First-principles data

Y2Au2In in P4/mbm; r²SCAN; a-axis lattice constant: 7.904 Å; c: 3.746 Å
polar orthorhombic (Pca21) Hf0.5Zr0.5O2 with Sc on 12.5% of the cation sites and compensating vacancies on 3.12% of the O sites, (001) film at +2% biaxial strain, one quasi-random Hf14Zr14Sc4O62 cell; r2SCAN+rVV10 (remark: not checked against measurements); unit-cell parameter a: 5.320 Å; b-axis lattice constant: 5.145 Å; lattice parameter c: 5.028 Å
zinc blende AlN with Ca on 25% of the cation sites and Ti on 25% of the cation sites, stress-free, one quasi-random Al24Ca12Ti12N48 cell; PBEsol (remark: not checked against measurements); unit-cell parameter a: 4.630 Å
AgTaO3 in its perovskite form, fully relaxed, R-3c, pseudocubic setting, a ≤ b ≤ c; LDA (remark: this method missed its lab check); cell parameter a: 3.878 Å; b-axis length: 3.878 Å; c: 3.878 Å; V/f.u.: 58.26 Å³
wurtzite-type AlN with magnesium substituted on 8.33% and titanium on 8.33% of the cation sites, (0001) film, equibiaxial strain +2%, one SQS realization, cell contents Al40Mg4Ti4N48; r²SCAN (remark: not checked against measurements); unit-cell parameter a: 3.214 Å; lattice parameter c: 4.910 Å
polar orthorhombic (Pca21) Hf0.5Zr0.5O2 with Ge on 6.25% of the cation sites, (111) film at -2% biaxial strain, one quasi-random Hf15Zr15Ge2O64 cell; PBEsol (remark: not checked against measurements); unit-cell parameter a: 5.228 Å; b-axis lattice constant: 4.976 Å; lattice parameter c: 5.012 Å
Ca2In in Pnma, axes b < a < c; r²SCAN; a-axis lattice constant: 7.244 Å; cell length b: 5.364 Å; c: 9.922 Å [experimental value: a = 7.275, b = 5.371, c = 9.99 Å (diffraction, on the paper's own axes)]
Sn-substituted rutile TiO2 (4 Sn_Ti per 8-f.u. cell), SG Cm, 1 SQS cell, unstressed, ideal-rutile axes a ≤ b; LDA (remark: not checked against measurements); cell parameter a: 4.647 Å; b-axis length: 4.647 Å; c: 3.057 Å; V/f.u.: 33.01 Å³; greatest deviation of any interaxial angle from 90°: 0.2 deg
zinc blende GaN doped with 8.33% Nd on the cation sites, 0 GPa, Ga44Nd4N48 quasirandom supercell, single configuration; LDA (remark: not checked against measurements); unit-cell parameter a: 4.531 Å
TiO2 (rutile), (100) film strained 50% of the way to the lattice of IrO2, space group Pnn2, the ideal rutile cell's axes; r2SCAN+rVV10 (remark: not checked against measurements; functionals give different space groups); cell parameter a: 4.546 Å; b-axis length: 4.529 Å; c: 3.056 Å; V/f.u.: 31.45 Å³
rutile TiO2 with 1 Y for Ti and 1 Sb for Ti in 8 formula units, lowest arrangement found, stress-free, space group C2/m, the ideal rutile cell's axes a ≤ b; r2SCAN+rVV10 (remark: not checked against measurements); cell parameter a: 4.677 Å; b-axis length: 4.677 Å; c: 3.062 Å; V/f.u.: 33.48 Å³; greatest deviation of any interaxial angle from 90°: 1.6 deg
wurtzite GaN with Ca on 8.33% of the cation sites and Zr on 8.33% of the cation sites, (0001) film at +2% biaxial strain, one quasi-random Ga40Ca4Zr4N48 cell; PBEsol (remark: not checked against measurements); unit-cell parameter a: 3.335 Å; lattice parameter c: 5.154 Å